First-principles data

compound, space group, system, functional, remark, result, experimental value
GaHg2AgS4, I-42m, -, DD-r²SCANH with spin-orbit coupling, -, "smallest vertical gap relative to the band gap Eg, both from DD-r2SCANH 0.00 eV", -
RhGe (rhodium germanide), Pnma, (111) surface, r²SCAN, -, γ_surf 1.56 J/m2, -
Au15Ag40Pt, P1, -, r²SCAN, -, elastic shear modulus 30 GPa; Young's modulus of elasticity 83 GPa, -
FeTaAs, Pnma, "double counting: fixed, kelvin: 600", "r²SCAN+DMFT at 600 K with a fixed double counting, paramagnetic", -, "band gap of the paramagnetic state from DMFT 0.0 eV; DMFT mass enhancement 1.30; linear specific-heat coefficient γ (DMFT, per f.u.) 2.6 mJ/(mol K²); largest long-lived local moment of the paramagnet along a single axis from dynamical mean-field theory 0.20 μ_B; largest equal-time local moment ⟨m_z²⟩^(1/2) from dynamical mean-field theory (DMFT) 1.70 μ_B", -
hexagonal zirconium monoxide, -, -, r²SCAN+rVV10, -, elastic shear modulus 129 GPa; Young's modulus of elasticity 323 GPa, -
Zr8Ge7WO32, I-4, -, r²SCAN, -, atomic volume 10.6 A^3/atom, -
V3Ta2C4, C2/m, -, r²SCAN, -, bulk modulus B0 265 GPa, -
Hg3Dy, P63/mmc, (11-20) surface, r²SCAN, perhaps lowered by a distortion, γ_surf 0.74 J/m2, -
TaSe3 (tantalum triselenide), P21/m, (20-1) surface, r²SCAN+D4, -, workfunction 5.40 eV, -
Bi3YO6, R-3, (10-10) surface, r²SCAN, perhaps lowered by a distortion, γ_surf 0.38 J/m2, -
α-cristobalite GeO2, P41212, -, QSGW, -, QSGW direct band gap 8.45 eV, "GeO2 (rutile, P42/mnm): band gap 4.68 eV"
Tl2Pt, I4/mcm, (100) surface, r²SCAN, -, energy of adsorption of CO (r²SCAN meta-GGA) -0.89 eV, -
orthorhombic silver tantalate, -, -, HSE, -, atomic volume 12.2 A^3/atom, AgTaO3 (R3c): volume 12.10 Å³/atom (diffraction)
AlNiSc, P-62m, "(11-21) surface, spin polarisation off", r²SCAN, -, γ_surf 1.61 J/m2, -
CdYCsSe3, Cmcm, -, r²SCAN+rVV10, -, net magnetic moment μ 0.00 Bohr magnetons per atom, -
Nb4Hf3Ba2O18, P21/c, -, r²SCAN, -, net magnetic moment μ 0.00 Bohr magnetons per atom, -
Mg5Sr, P6/mmm, (11-20) surface, r²SCAN, -, workfunction 3.43 eV, -
InPd15B8, Cm, -, r²SCAN, -, elastic shear modulus 43 GPa; Young's modulus of elasticity 119 GPa, -
Pd7Se2, P21/c, -, GGA-PBEsol, -, formation energy -0.18 eV per atom, -
phi-In2Ag, I4/mcm, (101) surface, r²SCAN, -, workfunction 4.15 eV, -
Cu (copper), Pm-3m, spin polarisation off, r²SCAN, -, formation energy 0.04 eV per atom, -
GaInO2, R-3m, Co at an interstitial site, r²SCAN, -, volume occupied by a single inserted Co atom 19.7 Å³; change in total magnetization of the cell upon insertion of one Co atom 1.71 μ_B, -
SrCuIn4, Cmcm, -, r²SCAN, -, net magnetic moment μ 0.00 Bohr magnetons per atom, -
Ba4Ta2O9, P321, (11-20) surface, "HSE06, as a correction to r²SCAN", from the mean of two faces 0.3 eV apart; about 2.1 eV more on a face of like energy, HSE06 ionization potential of the most stable surface 4.66 eV; depth of the HSE06 conduction band minimum below the vacuum level -1.04 eV, -